Simulation summary

hexagonal diamond Si, +2.4% [11-20] uniaxial strain; HSE06 (remark: doubtful: the step to a band edge, which was taken from another method's bands, may not hold here); calculated band-gap energy 0.59 eV; vs experimental value: unstrained Si (4-layer polytype, P63/mmc): band gap 1.2 eV (optical transmission)
trigonal AlBP2 (P3m1), -0.5% biaxial strain parallel to (11-20); PBEsol; bulk modulus 112 GPa
trigonal CdBeSeTe (P3m1); HSEsol; calculated direct gap E_g,dir 1.147 eV
cubic ZnS, +2.4% biaxial strain parallel to (001); HSE06@PBE; calculated direct gap E_g,dir 3.205 eV; vs experimental value: unstrained ZnS (zincblende, F-43m): band gap 3.68 eV (300 K)
HfGeO4 (Cmmm); MS2; formation energy per atom -2.68 eV/atom
trigonal Rb2PtC2 (P-3m1); PBEsol (remark: without LO-TO splitting); highest-frequency Γ mode without LO–TO splitting 1791 cm^-1; vs experimental value: highest zone-centre phonon 1833 cm⁻¹ (powder, Raman)
layered alpha-LiAlO2, (11-20)-plane biaxial strain: +1.6%, cell clamped out of plane; PBEsol; calculated band-gap energy 6.02 eV
baddeleyite-type TiO2 (P2_1/c); PBE; volume 10.0 A^3/atom; vs experimental value: volume 8.68 Å³/atom (diffraction)
tetragonal Hf2TaNbC4 (P4/mmm); PBE; volume 11.8 A^3/atom
GaAlSb2 (R-3m); PBEsol; volume 23.2 A^3/atom
cubic ScPd2Sn (Fm-3m), in the YPd2Sn lattice; WC; calculated band-gap energy 0.00 eV; vs experimental value: unstrained ScPd2Sn (BiF3 type, Fm-3m): band gap 0 eV (a metal, no gap)
tetragonal W3Nb2 (I4/mmm); PBEsol; crystallographic density D_x 15.02 g cm⁻³; avg. NN distance r_NN 2.753 Å; unit-cell parameter a 3.185 Å; lattice constant c 16.07 Å; average distance from the Nb site to its 8 nearest neighbors 2.790 Å
trigonal PbAs2O6 (P-31m); PET-OMAD-S (machine-learned potential); VRH shear modulus G 54.44 GPa; Young's modulus (Voigt–Reuss–Hill average) 141.4 GPa; elastic stiffness c11 258.2 GPa; elastic stiffness c12 110.1 GPa; elastic stiffness c13 63.14 GPa; elastic stiffness c33 137.5 GPa
tetragonal Ti2CuAg (P4/mmm); PET-OMAD-S (machine-learned potential); formation energy per atom -0.02 eV/atom
trigonal GaAlBP3 (P3m1); PBE; orientationally averaged effective hole mass (harmonic average) 0.268 mₑ
NiAs-type NiSb, pressure: 20 GPa; r2SCAN; calculated band-gap energy 0.00 eV
rock-salt CaO (Fm-3m); PBEsol; bulk modulus 116 GPa; vs experimental value: bulk modulus 111 GPa (300 K)
cubic Y4SbP3 (Pm-3m); PBEsol; VRH shear modulus G 53.92 GPa; Young's modulus (Voigt–Reuss–Hill average) 132.8 GPa; Γ-point frequency of the computational cell's topmost phonon branch 246.7 cm^-1; mixing energy relative to YSb and YP in the Fm-3m structure 91.74 meV atom⁻¹; ν_H 0.232; longitudinal sound velocity v_l (polycrystalline) 5.562 km/s
Au2CuIn (P3m1); LDA; calculated band-gap energy 0.00 eV
C15 HfW2 (Fd-3m); PW91; electronic DOS in a window of about ±0.2 eV centered on the Fermi energy 0.427 states/eV per atom
tetragonal CaGe2 (I4/mmm); SCAN; volume 24.3 A^3/atom
MgZnSe2 (P3m1); LDA; volume 23.5 A^3/atom
tetragonal InB2P3 (I-4m2); PET-OMAD-S (machine-learned potential); bulk modulus 116 GPa
alpha-alane (AlH3), pressure: 20 GPa; PBEsol; elastic stiffness c13 74.17 GPa; elastic stiffness c33 217.8 GPa; elastic stiffness c44 91.47 GPa; ν_H 0.224; longitudinal sound velocity v_l (polycrystalline) 10.46 km/s; polycrystalline shear wave velocity 6.239 km/s
stishovite (SiO2) (P42/mnm), at 5 GPa; PBEsol; volume 7.7 A^3/atom; vs experimental value: SiO2 (P42/mnm) at ambient pressure: volume 7.77 Å³/atom (300 K, diffraction)
tetragonal Ge2SiC (P-4m2), (001)-plane biaxial strain: +3%, cell clamped out of plane; GFN1-xTB (tight binding); electronic DOS in a window of about ±0.2 eV centered on the Fermi energy 0.085 states/eV per atom; total energy per atom referenced to zero strain 20.86 meV atom⁻¹; mean biaxial stress (tension positive) 5.949 GPa
trigonal GaAl2P2As (P3m1), +3% biaxial strain parallel to (0001); PBEsol; calculated band-gap energy 0.98 eV
trigonal H2CdO2 (P-3m1), +2% biaxial strain parallel to (0001); PET-OMAD-S+D3(BJ) (machine-learned potential); total energy per atom referenced to zero strain 3.275 meV atom⁻¹; mean biaxial stress (tension positive) 2.732 GPa
Ti (P6/mmm); PBE; electronic DOS in a window of about ±0.2 eV centered on the Fermi energy 0.984 states/eV per atom; Fermi velocity averaged over the Fermi surface 2.200 10⁵ m/s
MgHgS2 (P-4m2), +2% biaxial strain in the (001) plane; PET-OMat-S (machine-learned potential); total energy per atom referenced to zero strain 2.568 meV atom⁻¹; mean biaxial stress (tension positive) 0.824 GPa
ceria (CeO2), +1% biaxial strain parallel to (001); r2SCAN; lowest optical phonon frequency at Γ (imaginary shown as negative) 258.8 cm^-1
zincblende GaP; PET-OMAD-S (machine-learned potential); volume 20.1 A^3/atom; vs experimental value: volume 20.24 Å³/atom (diffraction)